[MACE-MPA-0 (machine-learned potential)] silver strontium arsenide (Ag4SrAs2) in #166: volume = 21 Å³/atom
[WC] Ga2Se2Te in #71: volume = 24 Å³/atom; vs experimental value: Ga2Se2Te (I41md): volume = 28.26 Å³/atom (diffraction)
[DFT-r2SCAN] TaWRu4Pt2 in C2/m: volume = 15 Å³/atom
[PBEsol+D3(BJ)-ATM] sodium barium iridium hydride (NaBaIrH6) in #216: volume = 12 Å³/atom
[DFT-r2SCAN] A15 V3Au, under biaxial strain of +1.2% in the (001) plane: volume = 14 Å³/atom; vs experimental value: unstrained V3Au (Pm-3m): volume = 15.57 Å³/atom (diffraction)
[vdW-DF2] SnSi7C8 in F-43m: volume = 12 Å³/atom
[PET-OMat-S (machine-learned potential)] Zr-Al compound Zr2Al in #140: volume = 21 Å³/atom
[SevenNet-l3i5 (machine-learned potential)] Nb-W-Al compound Nb2WAl3 in #166: volume = 16 Å³/atom
[DFT-PBEsol] YNi2GeAs in #107: volume = 16 Å³/atom
[DFT-r2SCAN] Ca3SeO6 in R-3: volume = 12 Å³/atom
[EAM (force field)] Mg3Pd6Ag2Au in C2/m, +1.6% biaxial strain in the (001) plane (remark: doubtful: it relaxed to a cell whose proportions differ from the given one's by over 8%): volume = 17 Å³/atom
[r2SCAN+D3(BJ)-ATM] V3GaN in Cmcm: volume = 12 Å³/atom
[PET-MAD-S 1.6+D3(BJ) (machine-learned potential)] calcium yttrium silver selenide (CaYAgSe3) in #63: volume = 24 Å³/atom
[PET-OMat-S (machine-learned potential)] C2Si3 in #12: volume = 12 Å³/atom
[HSE06+D3] CuCOBr in #31: volume = 21 Å³/atom
[mBEEF] Mg-Sc-Pd compound MgSc2Pd3 in #123, +2.4% uniaxial deformation along [110]: volume = 17 Å³/atom